First-principles data

Cd2Zn [Fm-3m] / r2SCAN meta-GGA / bulk modulus: 56 GPa
BaNi2Cu3 [P6/mmm] / r2SCAN, for the best-conducting or the mean polarisation (remark: above a zero of ε1 at 0.61 eV that is too damped to count) / energy of the lowest-lying plasmon mode for the most conducting or the mean polarization: 10.12 eV
scheelite-type WBaO$_4$ / r2SCAN with the gap of HSE06, with independent particles / maximum principal index of refraction at λ = 633 nm: 1.90
Li6UO6 [R-3m] / r2SCAN meta-GGA / a-axis lattice thermal conductivity at 300 K (r2SCAN, phonon BTE): 10.86 W/(m·K) / κ$_L$ along b at 300 K (r2SCAN, phonon BTE): 10.86 W/(m·K) / lattice thermal conductivity along the c axis at 300 K (BTE, r2SCAN): 10.88 W/(m·K) / Λ$_{50}$ at 300 K (phonon BTE, r2SCAN): 53.3 nm / average lattice thermal conductivity κ$_L$ at 300 K without isotope scattering (Boltzmann transport equation, r2SCAN): 10.94 W/(m·K) / proportion of heat-carrying phonon scattering due to four-phonon interactions in an r2SCAN BTE calculation at 300 K: 6.1 %
La3Cu2Sn7 [Cmmm] / r2SCAN meta-GGA / total magnetic moment per atom: 0.00 Bohr magnetons per atom
CaMg2P2 [P-3m1] / r2SCAN+rVV10, without spin-orbit coupling, over all directions / effective mass of electrons: 0.43 mₑ
ZrY$_2$O$_5$ [Pnma] / a fit to the RPA's screening (on r2SCAN's bands) / inverse range of the dielectric screening: 1.40 Å⁻¹
InBaGeF [P3m1], temperature: 300, grain: 20, mass of: F, mass: 1.0 / Boltzmann equation in r2SCAN, with F's mass set to 1 / κ$_l$,avg (300 K, BTE, r2SCAN, mass of one element modified): 1.99 W/(m·K) / largest principal value of the r2SCAN BTE lattice thermal conductivity tensor at 300 K with the mass of one element artificially altered: 2.43 W/(m·K) / lowest directional κ$_L$ at 300 K (r2SCAN, phonon BTE, mass of one element altered): 1.12 W/(m·K) / κ$_{lat}$ anisotropy ratio (max/min) at 300 K from the r2SCAN phonon BTE with mass substitution on a single element: 2.16 / orientationally averaged lattice thermal conductivity κ$_l$ at 300 K with monoisotopic elements and mass substitution on one species (Peierls–Boltzmann equation, r2SCAN): 2.02 W/(m·K) / r²SCAN BTE mode-averaged phonon linewidth normalized by frequency at 300 K with mass substitution on one element: 6.49 %
double perovskite TiZnLa$_2$O$_6$ / HSE06 hybrid DFT / calculated smallest valence-to-conduction band separation at the same k-point: 4.75 eV / density: 6.56 g cm⁻³ / energy above the convex hull of competing phases: 25 meV/atom [observed: band gap 3.9 eV (powder, diffuse reflectance)]
In$_2$ZnAg$_2$S$_5$ [C222$_1$] / HSE06 hybrid DFT / calculated smallest valence-to-conduction band separation at the same k-point: 1.74 eV
tetragonal SmNi₂Ge₂ [I4/mmm, tetragonal] / r2SCAN meta-GGA (remark: 4f moments left out) / total magnetic moment per atom: 0.00 Bohr magnetons per atom
BaFe2(P2O7)F2 [Pmmn] / r2SCAN+U / maximum local magnetic moment: 3.45 μB / μ_0M_s: 0.00 T / FM stabilisation energy against the most favourable competing order: -1 meV per magnetic atom